Calculated properties

Q: What does WC give for MoN (No. 194)?
A: The density of electronic states g(E) within roughly 0.2 eV on either side of the Fermi level is 0.382 states/eV per atom.

Q: What does PBEsol give for B3InN2As2 (P3m1)?
A: The density of electronic states g(E) within roughly 0.2 eV on either side of the Fermi level is 0.065 states/eV per atom.

Q: What does PBEsol give for CoZnOS (P3m1) (-2.4% biaxial strain in the (0001) plane)?
A: The density of electronic states g(E) within roughly 0.2 eV on either side of the Fermi level is 0.604 states/eV per atom, the mean Fermi speed is 1.739 10⁵ m/s, the degree of spin polarisation around EF is -74.55 %, the maximum spin magnetic moment on a single atom is 2.368 μB, the E_strain is 8.369 meV atom⁻¹ and the average in-plane stress (tensile positive) is -3.868 GPa.

Q: What does PBEsol give for SrFeCO2 (No. 123)?
A: The density of electronic states g(E) within roughly 0.2 eV on either side of the Fermi level is 0.349 states/eV per atom, the degree of spin polarisation around EF is -3.95 % and the maximum spin magnetic moment on a single atom is 2.069 μB.

Q: What does LAK give for In2AlNSb2 (I-4m2) (-2% biaxial strain in the (001) plane)?
A: The density of electronic states g(E) within roughly 0.2 eV on either side of the Fermi level is 0.229 states/eV per atom and the average in-plane stress (tensile positive) is -1.643 GPa.

Q: What does PBE+D3(BJ) give for Sr2Ga3Al5 (No. 3) (-3.6% strain along the [001] axis, no transverse cell relaxation)?
A: The density of electronic states g(E) within roughly 0.2 eV on either side of the Fermi level is 0.220 states/eV per atom.

Task: estimate the revPBE+D3(BJ) result for InB3N3Sb (No. 25) (pressurized to 8 GPa) (remark: doubtful).
Answer: density of electronic states g(E) within roughly 0.2 eV on either side of the Fermi level 0.238 states/eV per atom

Q: What does PBE+D3(BJ) give for Pb2In (No. 139) (using the Hg2In cell parameters)?
A: The density of electronic states g(E) within roughly 0.2 eV on either side of the Fermi level is 0.473 states/eV per atom and the mean Fermi speed is 13.38 10⁵ m/s.

Q: What does PBE+D3 give for SrAg2Si2 (No. 139) (+1% equibiaxial strain in (001))?
A: The density of electronic states g(E) within roughly 0.2 eV on either side of the Fermi level is 0.293 states/eV per atom, the E_strain is 1.354 meV atom⁻¹ and the average in-plane stress (tensile positive) is 1.084 GPa.

Q: What does rSCAN give for NaAu2 (Fd-3m) (at 2.5 GPa)?
A: The density of electronic states g(E) within roughly 0.2 eV on either side of the Fermi level is 0.226 states/eV per atom.

Q: What does PBE give for NbMoRuCo (No. 47)?
A: The density of electronic states g(E) within roughly 0.2 eV on either side of the Fermi level is 1.110 states/eV per atom and the mean Fermi speed is 4.344 10⁵ m/s.

Q: What does r2SCAN give for TiAu2 (No. 139)?
A: The density of electronic states g(E) within roughly 0.2 eV on either side of the Fermi level is 0.463 states/eV per atom, the mean Fermi speed is 3.264 10⁵ m/s, the degree of spin polarisation around EF is 45.01 % and the maximum spin magnetic moment on a single atom is 0.458 μB.

Q: What does LDA give for 1T-VTe2 (No. 164) (+2% uniaxial strain parallel to [0001])?
A: The density of electronic states g(E) within roughly 0.2 eV on either side of the Fermi level is 0.751 states/eV per atom, the mean Fermi speed is 3.034 10⁵ m/s, the degree of spin polarisation around EF is -0.45 %, the maximum spin magnetic moment on a single atom is 0.672 μB, the E_strain is 0.901 meV atom⁻¹ and the σ (uniaxial, tension positive) is 0.464 GPa.

Q: What does PBEsol give for Mn3Rh3Sn2 (No. 99) (using the Mn3Fe3Sn2 cell parameters)?
A: The density of electronic states g(E) within roughly 0.2 eV on either side of the Fermi level is 0.893 states/eV per atom, the degree of spin polarisation around EF is -2.14 % and the maximum spin magnetic moment on a single atom is 2.405 μB.

Q: What does r2SCAN give for Lu3Ru2 (No. 176) (remark: doubtful)?
A: The density of electronic states g(E) within roughly 0.2 eV on either side of the Fermi level is 0.417 states/eV per atom.

Q: What does PBE give for CuHfTiBi3 (Pmm2) (+4.5% shear strain between [001] and [100])?
A: The density of electronic states g(E) within roughly 0.2 eV on either side of the Fermi level is 0.688 states/eV per atom.

Task: estimate the PBE result for CsNaAu2 (No. 123).
Answer: density of electronic states g(E) within roughly 0.2 eV on either side of the Fermi level 0.078 states/eV per atom, arithmetic mean of the Voigt and Reuss shear moduli 9.35 GPa, aggregate Young's modulus Y (VRH) 23.70 GPa, c11 25.50 GPa, c12 11.59 GPa and c13 9.00 GPa

Q: What does BLYP give for Co5Pd (R32) (-3% uniaxial strain along [1-100])?
A: The density of electronic states g(E) within roughly 0.2 eV on either side of the Fermi level is 0.884 states/eV per atom, the degree of spin polarisation around EF is -68.84 % and the maximum spin magnetic moment on a single atom is 1.666 μB.

Task: estimate the PBE result for Zr6FeTe2 (P-62m) (-1.5% biaxial strain in the (0001) plane).
Answer: density of electronic states g(E) within roughly 0.2 eV on either side of the Fermi level 0.945 states/eV per atom, E_strain 6.769 meV atom⁻¹ and average in-plane stress (tensile positive) -3.116 GPa

Task: estimate the RPBE result for α-Ti.
Answer: density of electronic states g(E) within roughly 0.2 eV on either side of the Fermi level 1.107 states/eV per atom and mean Fermi speed 2.694 10⁵ m/s

Q: What does vdW-DF2 give for TiMoRu3Ir3 (P4mm)?
A: The density of electronic states g(E) within roughly 0.2 eV on either side of the Fermi level is 0.973 states/eV per atom.

Q: What does BLYP give for L10 FePd?
A: The density of electronic states g(E) within roughly 0.2 eV on either side of the Fermi level is 0.643 states/eV per atom, the mean Fermi speed is 4.781 10⁵ m/s, the degree of spin polarisation around EF is -59.72 % and the maximum spin magnetic moment on a single atom is 2.922 μB.
In experiments on it, the ordered moment is 3.01 μB (for Fe, extrapolated from room temperature to 0 K, by neutron diffraction).

Q: What does PBEsol give for Mn3NiN (P4/mmm) (+1% uniaxial strain along [110], other dimensions held)?
A: The density of electronic states g(E) within roughly 0.2 eV on either side of the Fermi level is 0.940 states/eV per atom, the degree of spin polarisation around EF is 49.80 %, the maximum spin magnetic moment on a single atom is 2.754 μB and the E_strain is 1.198 meV atom⁻¹.

Q: What does LDA give for TiPdTe4 (No. 164) (using the HfPdTe4 cell parameters)?
A: The density of electronic states g(E) within roughly 0.2 eV on either side of the Fermi level is 0.543 states/eV per atom.